[PET-MAD-S 1.6 (machine-learned potential)] PbGe2 (I4_1/amd): elastic constant C44 = 27.54 GPa, Poisson's ratio νH in the Hill approximation = 0.307, longitudinal sound speed in the polycrystalline material = 3.468 km/s, transverse acoustic velocity vT in polycrystalline form = 1.830 km/s, Debye temperature ΘD from the average sound velocity = 198.2 K
[PET-MAD-S 1.6 (machine-learned potential)] Ra2HgSeO6 (Fm-3m): K0 = 97 GPa
[PET-OMat-S+D3(BJ) (machine-learned potential)] strontium trisulfide (SrS3) (Aea2): lowest q = 0 optical phonon frequency ν_opt (minus sign if imaginary) = 30.34 1/cm
[DFT-LDA] Ti10PbSi (C2/m): cell volume per atom = 16.1 Å3/atom
[HSEsol] Rb2SnZn2Te4 (C2/m): cell volume per atom = 33.2 Å3/atom
[PET-MAD-S 1.6 (machine-learned potential)] LaAgN (P4/nmm): lowest q = 0 optical phonon frequency ν_opt (minus sign if imaginary) = 70.25 1/cm
[HSE06 hybrid DFT] MgCd2Zn4O7 (Cm): cell volume per atom = 10.7 Å3/atom
[DFT-LDA] Cd3Hg2S4Te (Imm2): lowest q = 0 optical phonon frequency ν_opt (minus sign if imaginary) = 18.39 1/cm
[HSE06 hybrid DFT] AuZn2Ga (R3m) (remark: doubtful): mean Fermi velocity ⟨vF⟩ = 13.19 10⁵ m/s
[rVV10] CuNiBi2In8 (I4/mmm) (remark: doubtful: it includes the strain energy of another functional's geometry): formation energy = 0.04 eV/atom
[HSE06 hybrid DFT] IrNi7 (Fm-3m): lowest q = 0 optical phonon frequency ν_opt (minus sign if imaginary) = 103.2 1/cm
[r2SCAN meta-GGA] wurtzite beryllium telluride: formation energy = -0.46 eV/atom
[r2SCAN meta-GGA] La2Te3 (R-3c): lowest q = 0 optical phonon frequency ν_opt (minus sign if imaginary) = 31.96 1/cm, average lattice thermal conductivity at 300 K = 1.365 W/m·K, lattice thermal conductivity perpendicular to the c axis at 300 K = 1.189 W/m·K, lattice thermal conductivity κL along c at 300 K = 1.716 W/m·K, mean phonon thermal conductivity κph at 300 K, excluding phonon-isotope scattering = 1.371 W/m·K [measured: La2Te3 (Th3P4 type, I-43d): thermal conductivity = 0.7 W/(m K)]
[r2SCAN meta-GGA] PdSn2 (I4/mcm): cell volume per atom = 21.1 Å3/atom [measured: PdSn2 (I41/acd): volume = 21.37 Å³/atom (diffraction)]
[r2SCAN-L] hafnium nickel stannide (HfNiSn) (P6_3/mmc) (remark: doubtful: it includes the strain energy of another functional's geometry): formation energy = -0.36 eV/atom
[DFT (PBEsol)] titanium disulphide (TiS2) (P2_1/c): cell volume per atom = 17.2 Å3/atom [measured: TiS2 (C2/m): volume = 39.12 Å³/atom (diffraction)]